DFT results

SCAN gives TaVN2 (space group P-6m2) a volume of 9.7 Å³/atom.
MACE-MPA-0 (machine-learned potential) predicts that Ca2AuInO4 (space group P4/mmm) has a volume of 14.5 Å³/atom.
PET-MAD-S 1.6 (machine-learned potential) gives SiO2 (space group P1) (-1% biaxial strain in the (001) plane) a volume of 16.8 Å³/atom. In experiments on unstrained SiO2 (P1), the volume is 14.74 Å³/atom (diffraction).
MACE-MPA-0 (machine-learned potential) gives rutile hafnium oxide a volume of 12.7 Å³/atom. In the lab, HfO2 (P21/c) shows a volume of 11.53 Å³/atom (diffraction).
AM05 gives Sr2RuTaO6 (space group P4/mmm) a volume of 12.6 Å³/atom.
PET-MAD-S 1.6 (machine-learned potential) predicts that SnSi2O6 (space group C2) ((001) biaxial strain, ε = -1.6%) has a volume of 13.9 Å³/atom.
MACE-MPA-0 (machine-learned potential) gives MnNbAs2 (space group P-3m1) a volume of 16.9 Å³/atom.
MACE-MPA-0 (machine-learned potential) gives GeTiO4 (space group P2_1/c) a volume of 10.2 Å³/atom.